DFT results

Ag6GeSO8 (I4_1/amd), Te substituting for Ag (Te_Ag) (5-fold site), sublattice concentration 1/12 by PBEsol0 => calculated widest gap near the Fermi level 1.538 eV, calculated gap between filled and empty levels 1.538 eV, net spin moment of the cell 1 μB, largest spin moment on one atom 0.190 μB
PbSnS2 (R-3m), Cu substituting for Sn, 1 in 8 by HSE06 => calculated widest gap near the Fermi level 0.461 eV, calculated gap between filled and empty levels 0.000 eV; vs expt.: undoped PbSnS2 (Pnma): optical gap = 1.05 eV
2H epsilon-GaSe by HSE06+D3(BJ) => calculated widest gap near the Fermi level 1.855 eV, calculated gap between filled and empty levels 1.855 eV; vs expt.: band gap = 2.12 eV (layered hexagonal, 77 K)
Ba3ZrTi2O9 (Amm2), neutral O vacancy defect (v_O) (next to 2 Ti), cell size N_atoms = 30 by MS-B86bl => calculated widest gap near the Fermi level 2.369 eV, calculated gap between filled and empty levels 0.000 eV
ilmenite-type ZnSiO3 by B1WC => calculated widest gap near the Fermi level 5.638 eV, calculated gap between filled and empty levels 5.638 eV
Cs2AuSb (Cmcm), neutral Sb vacancy defect (v_Sb), cell size N_atoms = 32 by DD-r2SCANH => calculated widest gap near the Fermi level 0.874 eV, net spin moment of the cell 1 μB, largest spin moment on one atom 0.029 μB
PtSe (P4_2/m) by r2SCAN => calculated widest gap near the Fermi level 0.253 eV, calculated gap between filled and empty levels 0.253 eV
Bi2Si3O9 (P6_3/m), Au substituting for Si (Au_Si), sublattice concentration 1/6 by LDA => calculated widest gap near the Fermi level 2.109 eV, calculated gap between filled and empty levels 0.145 eV